Crystal & Space group & Case & Theory & Result & measured \\
\hline
ZrPtGe & F-43m, No. 216 & (111) biaxial strain, ε = +1% & PBEsol on HSE06 bands with spin–orbit coupling & electron mobility averaged over all directions at 300 K 60.83 cm² V⁻¹ s⁻¹; electron mobility (strain-plane average, 300 K) 62.94 cm² V⁻¹ s⁻¹; electron mobility μ⊥ (perpendicular to the strained plane, T = 300 K) 56.61 cm² V⁻¹ s⁻¹; direction-averaged hole drift mobility at 300 K 275.4 cm² V⁻¹ s⁻¹; mean μp within the strained plane at T = 300 K 178.6 cm² V⁻¹ s⁻¹; out-of-plane hole mobility at 300 K (normal to the strain plane) 468.9 cm² V⁻¹ s⁻¹ & - \\
zincblende aluminum antimonide & - & - & DFT (PBEsol) & VRH Poisson's ratio 0.271; HV (empirical estimate) 4.407 GPa; longitudinal acoustic velocity (polycrystalline average) 4.684 km/s; polycrystalline shear wave velocity 2.625 km/s; Debye temperature from elastic constants 282.6 K & Poisson's ratio = 0.268 (isotropic average of measured elastic constants), Knoop hardness = 4 GPa, longitudinal speed of sound = 4.85 km/s (298 K), transverse speed of sound = 2.84 km/s, Debye temperature = 292 K \\
TiNbCAs & P4/mmm, No. 123 & - & MACE-MPA-0 (machine-learned potential) & V/N 14.1 Å³/atom & - \\
Zr2InN & P63/mmc & - & DFT (r2SCAN) & V/N 17.5 Å³/atom & - \\
rhombohedral Al4C3 & R-3m & at 2 GPa & DFT (PBEsol) & volumetric change -1.175 % & - \\
face-centered cubic palladium & - & uniaxial strain ∥ [001]: +2.4% & MEAM (force field) & energy relative to the unstrained structure 2.256 meV atom⁻¹; uniaxial tensile stress (negative in compression) 2.115 GPa & - \\
bcc barium & - & uniaxial strain ∥ [111]: +2.4% & DFT (PBEsol) & calculated bandgap energy 0.00 eV & unstrained Ba (Im-3m): band gap = 0 eV (a metal, no gap) \\
Y3CuAu2 & P-3m1, No. 164 & - & DFT (PBEsol) & incompressibility 90 GPa & - \\
B3 magnesium sulfide & - & - & HSE06@PBE & calculated direct gap Eg,dir 4.502 eV & - \\
Sr2CuO3 (distrontium cuprate) & Immm, No. 71 & - & DFT (r2SCAN) & electronic density of states near the Fermi level (within about 0.2 eV) 0.116 states/eV per atom & - \\
cubic magnesium germanide & - & in the Mg2Si lattice & DFT (PBE) & lowest optical phonon frequency at Γ (imaginary shown as negative) 218.9 cm^-1 & - \\
L12 scandium trialuminide & - & - & PET-OMAD-S (machine-learned potential) & incompressibility 83 GPa & bulk modulus = 99 GPa (L1_2, 298 K) \\
TiIr3 & I4/mmm, No. 139 & - & DFT (PBEsol) & lowest optical phonon frequency at Γ (imaginary shown as negative) 109.0 cm^-1; phonon-limited basal-plane resistivity at 300 K 20.64 μΩ·cm; ρc (phonon-limited, 300 K) 19.74 μΩ·cm; λep 0.467; 300 K electron mean free path 4.825 nm & - \\
Ni3CdN & Pm-3m & - & MACE-MPA-0 (machine-learned potential) & heat of formation -0.04 eV per atom & - \\
ordered In0.5Ga0.5N & P3m1, No. 156 & - & DFT (PBE) & calculated direct gap Eg,dir 0.385 eV & In0.5Ga0.5N (alloy, wurtzite, P63mc): band gap = 1.75 eV (film, 295 K, optical absorption) \\
HfNbC & R3m, No. 160 & - & DFT (r2SCAN) & electronic density of states near the Fermi level (within about 0.2 eV) 0.618 states/eV per atom; mean carrier speed at the Fermi energy 4.101 10⁵ m/s; Drude plasma energy ħω_p averaged over directions 4.618 eV; basal-plane Drude plasma energy ħω_p 4.291 eV; intraband plasma energy for polarisation parallel to the c axis 5.210 eV; (ρλ)_avg over directions 10.73 10⁻¹⁶ Ω m² & - \\